DFT results

delta-NTa [Fm-3m, cubic]
functional: DFT (r2SCAN)
shear modulus μ: 117 GPa
elastic modulus: 316 GPa
Poisson's ratio: 0.35
crystallographic density D$_x$: 15.2 g/cm^3
bulk modulus B: 354 GPa
universal anisotropy index A^U: 5.3
experiment: density = 15.6 g/cm³ (δ, fcc); NTa (P-6m2): bulk modulus = 369 GPa (powder, synchrotron XRD in a diamond anvil cell to 41 GPa); NTa (ε, P-62m): Young's modulus = 575.65 GPa (293 K)

SrMn3(P2O7)2 [P21/c]
functional: r²SCAN+U
shear modulus μ: 43.5 GPa
elastic modulus: 112 GPa
Poisson's ratio: 0.29
crystallographic density D$_x$: 3.69 g/cm^3
bulk modulus B: 87.0 GPa
universal anisotropy index A^U: 0.22

Al$_4$NbSc [F-43m, cubic]
functional: DFT (r2SCAN)
shear modulus μ: 103 GPa
elastic modulus: 242 GPa
Poisson's ratio: 0.17
crystallographic density D$_x$: 4.07 g/cm^3
bulk modulus B: 122 GPa
universal anisotropy index A^U: 0.01

F$_2$Ge$_2$Ho$_3$LiO$_8$ [C2/c, monoclinic]
functional: DFT (r2SCAN)
shear modulus μ: 67.0 GPa
elastic modulus: 167 GPa
Poisson's ratio: 0.25
crystallographic density D$_x$: 6.97 g/cm^3
bulk modulus B: 109 GPa
universal anisotropy index A^U: 0.09

Ba$_8$S$_4$Se$_3$ [C2/m, monoclinic]
functional: r²SCAN+rVV10
shear modulus μ: 21.9 GPa
elastic modulus: 55.1 GPa
Poisson's ratio: 0.26
crystallographic density D$_x$: 4.49 g/cm^3
bulk modulus B: 37.9 GPa
universal anisotropy index A^U: 1.1

BBi$_2$O$_5$ [Cmc2$_1$, orthorhombic]
functional: DFT (r2SCAN)
shear modulus μ: 45.1 GPa
elastic modulus: 115 GPa
Poisson's ratio: 0.27
crystallographic density D$_x$: 8.25 g/cm^3
bulk modulus B: 79.6 GPa
universal anisotropy index A^U: 0.38

HfZr3Sn2 [P-4m2]
functional: DFT (r2SCAN)
shear modulus μ: 37.9 GPa
elastic modulus: 102 GPa
Poisson's ratio: 0.34
crystallographic density D$_x$: 8.34 g/cm^3
bulk modulus B: 106 GPa
universal anisotropy index A^U: 2.8

AgMgO$_6$Se$_2$ [C2/m, monoclinic]
functional: DFT (r2SCAN)
shear modulus μ: 22.8 GPa
elastic modulus: 59.8 GPa
Poisson's ratio: 0.31
crystallographic density D$_x$: 4.38 g/cm^3
bulk modulus B: 40.7 GPa
universal anisotropy index A^U: 2.9

Cr$_3$S$_2$Te$_2$ [C2/m, monoclinic]
functional: DFT (r2SCAN)
shear modulus μ: 30.6 GPa
elastic modulus: 78.9 GPa
Poisson's ratio: 0.29
crystallographic density D$_x$: 5.23 g/cm^3
bulk modulus B: 61.9 GPa
universal anisotropy index A^U: 0.46

GaSc$_2$Zn$_{16}$ [R3m, rhombohedral]
functional: DFT (r2SCAN)
shear modulus μ: 60.1 GPa
elastic modulus: 149 GPa
Poisson's ratio: 0.24
crystallographic density D$_x$: 7.03 g/cm^3
bulk modulus B: 97.0 GPa
universal anisotropy index A^U: 0.03

CuGa$_2$Y$_2$ [C2/m, monoclinic]
functional: DFT (r2SCAN)
shear modulus μ: 50.7 GPa
elastic modulus: 126 GPa
Poisson's ratio: 0.24
crystallographic density D$_x$: 6.07 g/cm^3
bulk modulus B: 79.2 GPa
universal anisotropy index A^U: 0.08

Al$_3$MgZr$_{12}$ [P4/mmm, tetragonal]
functional: DFT (r2SCAN)
shear modulus μ: 54.4 GPa
elastic modulus: 137 GPa
Poisson's ratio: 0.26
crystallographic density D$_x$: 5.84 g/cm^3
bulk modulus B: 96.7 GPa
universal anisotropy index A^U: 0.55